Simulation summary

HLE17 predicts that ScTaN₂O [Pmc2₁, no. 26] has a CBM effective mass of 0.86 m_e.
r²SCAN predicts that ordered ZrS₀.₅Se₁.₅ [Pm, no. 6] (remark: doubtful: it includes the strain energy of another functional's geometry) has a formation energy of -1.64 eV per atom.
HSE12s gives RbFeSe₂ [C2/c, no. 15] ((010) plane strained biaxially by +0.8%) a calculated energy band gap of 2.37 eV.
r²SCAN predicts that ordered GaP₀.₂As₀.₈ [R3m, no. 160] has a lowest zone-center optical phonon frequency (negative if imaginary) of 47.71 1/cm, an average lattice thermal conductivity at 300 K of 34.08 W m-1 K-1, a basal-plane (⊥ c) lattice thermal conductivity at T = 300 K of 37.43 W m-1 K-1 and an orientation-averaged phonon thermal conductivity at 300 K for isotopically pure material of 34.83 W m-1 K-1. Experimentally, GaP0.2As0.8 (alloy, F-43m) has a thermal conductivity of 0.2 W/(cm K) (polycrystal, 273 K, Te-, Se- or Si-doped, n = 2-4e18 cm-3).
PBEsol gives Zr₃ON [R3̄, no. 148] a volume per atom of 14.1 Å³ per atom.
r²SCAN gives HfNb₂TaC₄ [Pmmm, no. 47] a formation energy of -0.83 eV per atom.
HSE06 gives Pt2CdZn [Pmmm] a volume per atom of 15.7 Å³ per atom. In experiments on Pt2CdZn (P4/mmm), the volume is 15.22 Å³/atom (diffraction).
PET-OMat-S (machine-learned potential) gives AuMgBi [P3m1, no. 156] a Hill shear modulus of 10.35 GPa, a polycrystalline Young's modulus (Hill) of 28.71 GPa, a c11 of 89.00 GPa, a c12 of 49.38 GPa, a c13 of 20.90 GPa and a c33 of 50.91 GPa.